formula & symmetry & case & method & remark & computed band gap [eV] & experimental value \\
\hline
Ge$_4$MoNb$_2$Zr & R$\bar{3}$m & - & WC & - & 0.00 & - \\
Mo5Ge3 & I4/mcm & -1.5% uniaxial strain along [110] & HSEsol & - & 0.00 & unstrained Mo5Ge3 (I4/mcm): band gap 0 eV (metallic, no gap) \\
CoGe2 & Cmce & - & optPBE-vdW & - & 0.00 & CoGe2 (phase not stated): band gap 0 eV (metallic, no gap) \\
C$_{14}$H$_{18}$Br$_2$At$_2$N$_2$ & P$\bar{1}$ & at 3 gigapascals & PBEsol & - & 2.08 & - \\
MgSiO3 post-perovskite & Cmcm & +1.2% uniaxial strain along [100] & HSE06 & - & 6.92 & unstrained MgSiO3 (enstatite, Pbca): band gap 8.8 eV (300 K, normal-incidence specular reflectance) \\
Fe$_3$V & I4/mmm & lattice fixed to that of VPt$_3$ & PBEsol+DMFT & - & 0.00 & - \\
Pb2MgSi2O7 & P-421m & on the lattice of Ca2MgSi2O7 & HSE06 & - & 3.79 & - \\
BaBi2O6 & P-31m & - & TASK & - & 2.38 & band gap 2.6 eV (powder, 295 K, diffuse reflectance) \\
BaCrO$_6$P & P312 & - & PBEsol & - & 0.21 & - \\
GaSr$_6$Zn & Cmmm & - & LDA & - & 0.00 & - \\
ClHoO$_4$Sb$_2$ & P4/mmm & - & revPBE0 & - & 2.44 & - \\
hafnium(IV) oxide & Pbcn & uniaxial strain ε = +0.75% along [001] & evGW@r2SCAN & - & 7.26 & unstrained HfO2 (phase not stated): band gap 5.8 eV (approximate) \\
GeNbTa & I4/mmm & - & HSE06 & - & 0.00 & - \\
ordered Si$_{0.5}$Ge$_{0.5}$ & P$\bar{4}$m2 & - & B3LYP & - & 1.66 & Si0.5Ge0.5 (alloy, amorphous): optical gap 1.45 eV (film, hydrogenated a-Si,Ge:H, about 50 at.% Ge, glow discharge, Tauc plot) \\
BiGa$_3$N$_4$ & Pmm2 & - & B3LYP & doubtful & 0.53 & - \\
Ba2AlGaSn2H2 & P3m1 & - & GLLB-SC & - & 0.76 & - \\
Ag3Pd5 & C2/m & C2/m order with 54% unlike pairs & PBEsol & - & 0.00 & - \\
Ni$_2$RhW & P4/mmm & - & HSE06 & - & 0.00 & - \\
dihafnium sulfide & P6$_3$/mmc & under +1.5% shear between [0001] and [11$\bar{2}$0] & r2SCAN+SOC & - & 0.00 & - \\
CoPdSe$_3$ & R3c & - & PBEsol+DMFT & - & 0.00 & - \\
Ni$_5$Zn & Cmmm & lattice fixed to that of MgNi$_5$ & HSE06 & - & 0.00 & - \\
Ge$_3$Ir$_2$ & C2/c & lattice fixed to that of Co$_2$Ge$_3$ & PBEsol & - & 0.00 & - \\
RbSc5Te4Se4 & Cm & +3.6% biaxial strain in the (001) plane & HSE06 & - & 1.59 & - \\
InYAl2N4 & P3m1 & - & HSE06 & - & 2.43 & - \\